Simulation summary

GGA-PBEsol predicts that a (110) film of ZrS (about 8 Å thick, with O for the outermost S) has an E_vac − EF of 2.7 eV. GGA-PBEsol predicts that CdHgS₃Zn(11-20) [P3m1] (4.0 Å slab) has a calculated minimum direct energy gap of 1.932 eV. BLYP predicts that a neutral native As interstitial in As₄CaMgZn₄ [P-1] (30-atom cell, chemical potentials of the pure elements) (remark: doubtful: it includes the strain energy of another functional's geometry) has an E_f of 3.3 eV. r²SCAN gives Al₂CdHg₃Pd₂ [Pm] (remark: doubtful: it includes the strain energy of another functional's geometry) an energy of mixing ΔE_mix (reference states: PdCd₂Al and PdHg₂Al, both in space group Pm) of -12.24 meV per atom. DFT-LDA predicts that Cd₄S₃Te [P-43m] has an atomic volume of 26 Å³/atom. vdW-DF-cx gives substitutional As on the Te site in magnesium telluride [Cmc2₁] (biaxial ε∥ = +1.5% on (10-10), doping level 1/16) (remark: doubtful: it includes the strain energy of another functional's geometry) a substitution energy of 2.1 eV. r²SCAN predicts that MoN₂Nb [P-6m2] has an E_f of -0.8 eV per atom. GGA-PBEsol predicts that CuAu-type NiPt(110) (7.6 Å slab) has a magnetization M of 0.5 μ_B/atom. r²SCAN predicts that neutral interstitial H in Ir₂O₈TiW [Immm] (supercell of 24 atoms) has a DOS near EF (about ±0.4 eV) of 0.227 states/eV per atom. PBE+D3(BJ) predicts that substitutional I on the Se site in Ga₄S₃Se [P3m1] (biaxial ε∥ = -2.4% on (0001), doping level 1/4) (remark: doubtful) has a substitution energy of 1.4 eV. GGA-PBE gives the (110) surface of fluorite-type CoSi2 [Fm-3m] (9.4 Å film) an E_vac − EF of 4.9 eV. In the lab, CoSi2 (Fm-3m) shows a work function of 4.4 eV. PET-OMAD-S (machine-learned potential) gives Ga₂LiRu(110) [Fm-3m] (10.7 Å slab) an E_surf of 1.1 J/m². r²SCAN gives Be4Se3S [P-43m] a ⟨ε∞⟩ of 5.423, a polarization-averaged long-wavelength refractive index of 2.329 and an optical birefringence (extraordinary minus ordinary) of 0.000. GGA-PBEsol predicts that substitutional Zn on the Al site in Al₂Cu [P-3m1] (1 of 18 replaced) has a unit-cell edge length a of 2.843 Å, a c of 6.156 Å, an average nearest-neighbor distance at the 12-coordinate dopant site of 2.747 Å and a volume change per atom of -0.673 %. GGA-PBE gives ferric oxide [R-3c] an atomic volume of 9 Å³/atom. In the lab, it shows a volume of 10.06 Å³/atom (diffraction). AM05 predicts that As₄B₂Ga₃Sb(11-20) [R3m] (3.9 Å slab) has a calculated minimum direct energy gap of 1.418 eV. DFT-LDA predicts that the (100) surface of WMoN2 [Imm2] (7.1 Å film) (remark: doubtful: it includes the strain energy of another functional's geometry) has an E_surf of 2.6 J/m². optB88-vdW predicts that a sheet of NbSSe [R3m] (1 layer) (remark: doubtful: it includes the strain energy of another functional's geometry) has an E_f of -1.0 eV per atom. PBE+D3(BJ) predicts that CuIn₂PS₂ [I-4m2] has an atomic volume of 23 Å³/atom. r²SCAN gives MgTe₂Zn(11-20) [R3m] (11.0 Å slab) a calculated band gap Eg of 2.5 eV. PW91 predicts that Al₂BIn₃N₆ [P31m] has a directionally averaged hole effective mass (harmonic mean) of 0.354 m_0. PW91 predicts that B₂NP(11-20) [R3m] (5.8 Å slab) has a calculated minimum direct energy gap of 1.222 eV. r²SCAN predicts that L12 Fe₃Ge(111) (6.3 Å slab) (remark: doubtful) has a DOS near EF (about ±0.2 eV) of 1.029 states/eV per atom and a spin polarisation near the Fermi level of -42.25 %. GGA-PBE gives PtSeTe [P3m1] (remark: doubtful) a DOS near EF (about ±0.4 eV) of 0.322 states/eV per atom.